Computed values

[HSE06@PBE] CdHgZn2Te4 (Cm), +3% uniaxial strain along [010]: calculated smallest direct gap = 0.972 eV
[DFT (PBE)] Na3ScF2Br4 (I4/mmm): volume = 36.0 Å³ per atom
[optB88-vdW] SnCdZn2O4 (Pm): mean electron effective mass = 0.83 electron masses
[r2SCAN+D3(BJ)] YRh3C (Pm-3m): lowest optical phonon at the zone centre (negative if imaginary) = 106.5 cm⁻¹
[PET-OMAD-S (machine-learned potential)] tetragonal LaOCl (P4/nmm), +4.5% biaxial strain in the (100) plane, other dimensions held: energy relative to the unstrained cell = 22.96 meV/atom, mean in-plane stress, positive in tension = 2.854 GPa
[DFT-LDA] InGaSb2 (P3m1), -1% (10-10) biaxial strain: volume = 30.3 Å³ per atom
[DFT (PBE)] K6NbAsSe8 (R3): hole mass (harmonic mean over directions) = 1.313 m_e
[DFT (PBE)] Ba3HfTi2O9 (Amm2): lattice constant a = 4.087 Å, lattice constant b = 17.35 Å, lattice constant c = 5.797 Å, density = 6.708 g/cm³, mean distance to the nearest neighbour = 2.140 Å, shortest distance from Hf to its first shell of neighbours = 2.047 Å
[PET-OMat-S (machine-learned potential)] TaV2W3 (Cmmm): volume = 15.6 Å³ per atom
[CHGNet 0.3.0 (machine-learned potential)] MoSe2, sheet, +0.5% biaxial strain in its plane (remark: without LO-TO splitting): highest zone-center phonon frequency = 281 cm⁻¹
[DFT (PBE)] ZnSnO3 (P2/c): shortest distance from Zn to its first shell of neighbours = 1.991 Å, longest distance from Zn to its first shell of neighbours = 2.482 Å
[revPBE+SOC] TaWMo2P4 (Pmm2), -0.8% (001) biaxial strain: density of states within about 0.2 eV of the Fermi level = 0.373 states/eV per atom
[GFN1-xTB (tight binding)] wurtzite AlAs (P63mc), on the lattice of GaAs: lowest optical phonon at the zone centre (negative if imaginary) = 55.59 cm⁻¹
[DFT (PBE)] NaCrN2 (I-42d), +1.6% (001) biaxial strain: net magnetic moment = 0.24 μB per atom
[DFT (PBE)] GaAl3O6 (R-3), -1% uniaxial strain along [11-20]: mean electron effective mass = 0.36 electron masses
[SevenNet-0 (machine-learned potential)] B2 AuZn (Pm-3m), -1.2% (001) biaxial strain (remark: without LO-TO splitting): highest zone-center phonon frequency = 110 cm⁻¹
[DFT (PBE)] In3P2As (Cm), -1% biaxial strain in the (001) plane: calculated smallest direct gap = 0.155 eV
[PBE+rVV10L] LaZn3Si2 (P6/mmm): formation energy = -0.19 eV per atom
[PET-MAD-S 1.6 (machine-learned potential)] GeTaCSn (P3m1): volume = 19.6 Å³ per atom
[PET-OMAD-S (machine-learned potential)] TaAl3 (P4/mmm): volume = 16.3 Å³ per atom [measured: TaAl3 (I4/mmm): volume = 15.75 Å³/atom (293 K, diffraction)]
[DFT (PBEsol)] ZnTe, +0.75% (001) biaxial strain (remark: without LO-TO splitting): highest zone-center phonon frequency = 180 cm⁻¹ [measured: unstrained ZnTe (zinc blende, F-43m): highest zone-centre phonon = 177 cm⁻¹ (single crystal, 300 K, off-resonance Raman)]
[DFT (PBEsol)] CdSnO3 (R32), (0001) biaxial strain, ε_∥ = +3%, ε_⊥ = 0: lowest optical phonon at the zone centre (negative if imaginary) = 64.01 cm⁻¹
[DFT (PBE)] CuAu-ordered GaAlAs2 (P-4m2) (remark: without LO-TO splitting): highest zone-center phonon frequency = 358 cm⁻¹
[PET-OMat-S (machine-learned potential)] FePtNi2 (Pmma) (remark: without LO-TO splitting): highest zone-center phonon frequency = 244 cm⁻¹